Computed values

At the PBEsol level, MgCd3S4 [P3m1] shows a mean atomic volume of 24.2 Å3/atom.
At the PBEsol level, cristobalite silica [P4_12_12] shows a mean atomic volume of 14.8 Å3/atom. As measured, it has a volume of 14.40 Å³/atom (338 K, diffraction).
At the r2SCAN level, monoclinic intermetallic Ag3AuSn [Cm] shows a mean atomic volume of 18.5 Å3/atom.
According to PET-MAD-S 1.6 (machine-learned potential), orthorhombic InGaBSb3 [Imm2] has a mean atomic volume of 26.7 Å3/atom.
At the r2SCAN level, monoclinic Cd3HgZnSTe4 [Cm] shows a mean atomic volume of 31.7 Å3/atom.
At the r2SCAN level, SrAg2Al2 [I4/mmm] shows a mean atomic volume of 22.3 Å3/atom.
At the rVV10 level, monoclinic ZrSeTe [C2/m] shows a mean atomic volume of 29.0 Å3/atom.
At the PBEsol level, cubic Na3AgBr3I [Pm-3m] shows a mean atomic volume of 26.4 Å3/atom.
At the PBEsol+D3 level, trigonal Mg2Cd4S3Se3 [P3m1] (P = 4.5 GPa) shows a mean atomic volume of 23.5 Å3/atom.
According to PET-OMAD-S (machine-learned potential), monoclinic iridium tin telluride (IrSnTe4) [C2/m] ([001] axis strained uniaxially by +1.5%) has a mean atomic volume of 26.8 Å3/atom.
At the r2SCAN level, rhombohedral Pb3Hg2SSe4 [R3m] shows a mean atomic volume of 34.3 Å3/atom.
According to SevenNet-l3i5 (machine-learned potential), Ru2Ga3 [I4/mmm] has a mean atomic volume of 14.3 Å3/atom.
According to PET-OMAD-S (machine-learned potential), rhombohedral CaPbSSe [R3m] has a mean atomic volume of 25.6 Å3/atom.
According to PET-MAD-S 1.6 (machine-learned potential), cubic magnesium silicide ([001] axis strained uniaxially by -3.6%) has a mean atomic volume of 20.6 Å3/atom. When unstrained Mg2Si (Fm-3m) is measured, the volume is 21.22 Å³/atom (diffraction).
According to r²SCAN+D3(BJ), ReSSe [P3m1] (remark: doubtful: two programs disagree under rVV10) has a mean atomic volume of 19.2 Å3/atom.
At the PET-OMAD-S (machine-learned potential) level, tetragonal AlB3N4 [P-4m2] (P = 12 GPa) shows a mean atomic volume of 6.6 Å3/atom.
At the rVV10 level, monoclinic ZrSe2Br2 [C2/m] shows a mean atomic volume of 27.9 Å3/atom.
According to MS-B86bl, tetragonal cesium thallium selenide (CsTlSe) [P4/nmm] has a mean atomic volume of 41.2 Å3/atom.
At the HSE06 level, triclinic Hg2SiSeS3 [P1] shows a mean atomic volume of 24.4 Å3/atom.
At the vdW-DF level, trigonal sodium platinum oxide (Na2PtO2) [P-3m1] shows a mean atomic volume of 17.3 Å3/atom. Experimentally, Na2PtO2 (Immm) has a volume of 13.71 Å³/atom (diffraction).
According to HISS+SOC, monoclinic InAl2GaAs2Sb2 [Pm] (biaxial ε∥ = -1.5%, (010) plane) has a mean atomic volume of 26.3 Å3/atom.
At the optB88-vdW level, orthorhombic potassium silver copper bromide (KAgCu2Br4) [I222] shows a mean atomic volume of 28.1 Å3/atom.
According to r2SCAN, BaAg2SnS2Se2 [C2] has a mean atomic volume of 27.0 Å3/atom.
At the AM05 level, tetragonal intermetallic CoNi3 [I4/mmm] shows a mean atomic volume of 10.3 Å3/atom.